Calculated properties

formula; space group; system; theory; remark; highest-frequency Γ mode without LO–TO splitting [cm^-1]; measured
H; No. 205; under an applied pressure of 3 GPa; r2SCAN+D3(BJ); without LO-TO splitting; 4428; H2 (P63/mmc) at ambient pressure: highest zone-centre phonon = 4150 cm⁻¹ (coherent Raman spectroscopy of the Q1(0) vibron)
Cd2Mg2Ca; No. 139; -; DFT-r2SCAN; without LO-TO splitting; 247; -
InAuYLi; No. 216; -; DFT (LDA); without LO-TO splitting; 323; -
SrPtTeO6; P312; -3% biaxial strain in the (0001) plane; DFT-r2SCAN; without LO-TO splitting; 691; -